Computed values

Compound  Symmetry  Case  Method  Volume [Å³ per atom]  lab value
HBO  R32  -  r²SCAN  14  -
tetragonal Os2NpSi2  I4/mmm  -  GGA-PBE  17  -
cubic CdY2O4  Fd-3m  -  r2SCAN+U  15  -
trigonal Cs2CeP2O8  P-3  -  r²SCAN  20  -
BaLaF4  P4/mmm  -  r²SCAN  19  -
cubic Ag3LiI4  P-43m  -  r2SCAN+rVV10  34  -
orthorhombic MnCs2F5  Cmc2_1  -  r2SCAN+U+rVV10  21  -
orthorhombic Na4Si5N8  P2_12_12  -  r²SCAN  11  -
tetragonal ZnHgSiTe4  I-4  -  r²SCAN  31  -
hexagonal Ir2Mg3Sr  P6/mmm  -  r²SCAN  21  -
Ba3CoO5  I4/mcm  -  r²SCAN  17  -
rhombohedral Ni3Y  R-3m  -  r²SCAN  14  volume 14.57 Å³/atom (diffraction)
skutterudite Ru4BaSb12  -  nonmagnetic calculation  r²SCAN  24  -
monoclinic Dy5S7  C2/m  -  r²SCAN  23  -
rhombohedral Sr2Tl2Se3  R-3m  -  GGA-PBE  33  -
tetragonal VYLiO4  P-42_1m  -  r2SCAN+U  11  -
Ti5NbAl3  P63/mmc  -  r²SCAN  17  -
triclinic NbHfO4  P-1  -  r2SCAN+D4  12  -
orthorhombic MnCu2GeS4  Pmn2_1  -  r²SCAN  19  -
RbK2Cu3P2  R-3m  -  HSEsol  23  -
orthorhombic RhNa2H5  Fmm2  -  r²SCAN  12  -
LiScSi2O6  P21/c  -  r²SCAN  11  LiScSi2O6 (C2/c): volume 11.02 Å³/atom (diffraction)
rhombohedral Cr3AlZn2O8  R-3m  -  r²SCAN  10  -
CaCo2As2  I4/mmm  -  r²SCAN  16  -